DFT results

formula	symmetry	system	theory	remark	result	measured
Mg4FePt5Pd4	Cm	middle pair	DFT (r2SCAN)	-	lattice constant a 12.47 Å; lattice constant b 8.051 Å; lattice constant c 8.665 Å; shortest distance between the two Fe atoms 3.844 Å	-
tetragonal PdS	-	-	hybrid DFT (HSE06)	-	lattice constant a 6.452 Å; lattice constant c 6.616 Å	a = 6.43, c = 6.63 Å (tetragonal)
MgV2O4	I41/amd	-	DFT (r2SCAN)	not the ground state	lattice constant a 5.934 Å; lattice constant c 8.389 Å	-
SnGe3Si	Cm	In dopant on a Ge site (site 1 of 6), 1 in 18	DFT (r2SCAN)	-	lattice constant a 13.65 Å; lattice constant b 4.116 Å; lattice constant c 10.10 Å; mean distance from the doped site to its 4 nearest neighbours 2.657 Å; change in volume per atom 1.547 %	-
ScO	R-3m	Ta dopant on a Sc site (6-fold site), 3.85% Ta	DFT (r2SCAN)	-	lattice constant a 3.302 Å; lattice constant c 18.08 Å; mean distance from the doped site to its 6 nearest neighbours 2.091 Å; change in volume per atom 0.049 %	-
MnP-type PtGe	Pnma	-	DFT (r2SCAN)	-	lattice constant a 5.777 Å; lattice constant b 3.717 Å; lattice constant c 6.114 Å; density 13.54 g/cm³; mean distance to the nearest neighbour 2.482 Å; shortest distance between two atoms 2.482 Å	a = 5.719, b = 3.697, c = 6.084 Å (diffraction, on the paper's own axes)
FrGaSSe	P-1	-	hybrid DFT (HSE06)	-	lattice constant a 6.088 Å; lattice constant b 7.471 Å; lattice constant c 7.562 Å; density 4.770 g/cm³; mean distance to the nearest neighbour 2.689 Å; shortest distance between two atoms 2.290 Å	-
Ag2GaSnSe4	I-4	Li dopant on an Ag site (site 1 of 2), 1 in 10	DFT (r2SCAN)	-	lattice constant a 6.073 Å; lattice constant c 11.87 Å; mean distance from the doped site to its 4 nearest neighbours 2.609 Å; change in volume per atom -0.419 %	-
Zn7S4Te3	R3m	-	DFT (r2SCAN)	-	lattice constant a 4.038 Å; lattice constant c 69.19 Å	-
thortveitite-type In2Si2O7	-	Br dopant on an O site (site 3 of 3), 1 in 28	DFT (r2SCAN)	-	lattice constant a 6.744 Å; lattice constant b 8.816 Å; lattice constant c 4.753 Å; mean distance from the doped site to its nearest neighbour 2.253 Å; change in volume per atom 4.463 %	-
MgPtP	Pmc21	O dopant on a P site (site 1 of 2), 1 in 8	DFT (r2SCAN)	-	lattice constant a 3.594 Å; lattice constant b 8.435 Å; lattice constant c 6.505 Å; mean distance from the doped site to its 3 nearest neighbours 2.124 Å; change in volume per atom -3.553 %	-
MnAgIn2Te4	I-42m	Ge substituting for In, 1 in 8	DFT-PBEsol	-	lattice constant a 6.480 Å; lattice constant c 12.52 Å; mean distance from the doped site to its 4 nearest neighbours 2.851 Å; change in volume per atom -0.177 %	-
Cu2Al2S3Te	C2	-	DFT (r2SCAN)	-	lattice constant a 12.07 Å; lattice constant b 5.478 Å; lattice constant c 5.487 Å	-
Y3PtPd2Sn3	P31m	-	DFT (r2SCAN)	-	lattice constant a 7.500 Å; lattice constant c 4.012 Å	-
La6IrCo	R-3	-	DFT (r2SCAN)	-	lattice constant a 6.892 Å; lattice constant c 19.97 Å; density 6.575 g/cm³; mean distance to the nearest neighbour 2.793 Å; shortest distance between two atoms 2.782 Å	-
Sr3Ga3Ge2TaO14	P321	-	DFT (r2SCAN)	-	lattice constant a 8.397 Å; lattice constant c 5.117 Å	-
Zr2NbSe6	-	sheet	DFT (r2SCAN)	-	lattice constant a 3.700 Å; lattice constant b 19.28 Å; height between the outermost atoms 3.216 Å	-
In7P6Sb	Cm	Pb substituting for In (site 5 of 7), 1 in 21	DFT (r2SCAN)	-	lattice constant a 7.342 Å; lattice constant b 4.237 Å; lattice constant c 24.64 Å; mean distance from the doped site to its 4 nearest neighbours 2.820 Å; change in volume per atom 0.839 %	-
IrCo2Ga	F-43m	Au substituting for Co (next to 4 Co and 4 Ir), 1 in 16	DFT-PBEsol	-	lattice constant a 5.844 Å; mean distance from the doped site to its 8 nearest neighbours 2.620 Å; change in volume per atom 1.980 %	-
YAgS2	P212121	As dopant on a S site (site 2 of 2), 1 in 16	DFT-PBEsol	-	lattice constant a 4.056 Å; lattice constant b 6.447 Å; lattice constant c 13.12 Å; mean distance from the doped site to its 5 nearest neighbours 2.711 Å; change in volume per atom 1.044 %	-
CdZnSSe	P-4m2	Hg substituting for Zn (next to 4 S), 1 in 8	DFT (r2SCAN)	-	lattice constant a 4.090 Å; lattice constant c 11.68 Å; mean distance from the doped site to its 4 nearest neighbours 2.569 Å; change in volume per atom 1.773 %	-
Pt2In3	P-3m1	Cd dopant on an In site (11-fold site), 1 in 18	DFT (r2SCAN)	-	lattice constant a 4.556 Å; lattice constant c 5.589 Å; mean distance from the doped site to its 11 nearest neighbours 3.021 Å; change in volume per atom -0.122 %	-
CuHg2AlTe4	Pmn21	As dopant on a Te site (site 1 of 3), 6.25% As	DFT (r2SCAN)	-	lattice constant a 8.757 Å; lattice constant b 7.681 Å; lattice constant c 7.294 Å; mean distance from the doped site to its 4 nearest neighbours 2.479 Å; change in volume per atom -1.646 %	-
WSnS4	-	Al substituting for Sn in a sheet, 1 in 6	DFT (r2SCAN)	doubtful: the cells may differ in a second way, such as a distortion that only some of them made, so their differences needn't come from the stated change	lattice constant a 3.332 Å; lattice constant b 6.321 Å; height between the outermost atoms 3.666 Å; change in area per atom -0.531 %	-